Calculations on HfSn2GeO8 (Cmm2) with vdW-DF2 yield a V/N of 13 Å3/atom. With PBEsol, we obtain for PbGaAlO4 (P4/nbm) a V/N of 15 Å3/atom. Calculations on InAlSb2 (R3m) (+1.6% [11-20] uniaxial strain) with LDA yield a V/N of 31 Å3/atom. With PBEsol, we obtain for TaW3N4 (Amm2) a V/N of 10 Å3/atom. With PET-OMat-S (machine-learned potential), we obtain for Fe4Al3 (I4/mmm) (+3% [001] uniaxial strain) a V/N of 13 Å3/atom. Calculations on SrPtGe3 (I4mm) (+1.2% uniaxial strain along [001]) with r2SCAN+SOC yield a V/N of 21 Å3/atom. Calculations on A15 Mo3Ir (at a pressure of 5 GPa) with BEEF-vdW yield a V/N of 15 Å3/atom. With PBEsol, we obtain for Ba2PCl (R-3m) a V/N of 34 Å3/atom. Experimentally, it has a volume of 35.15 Å³/atom (diffraction).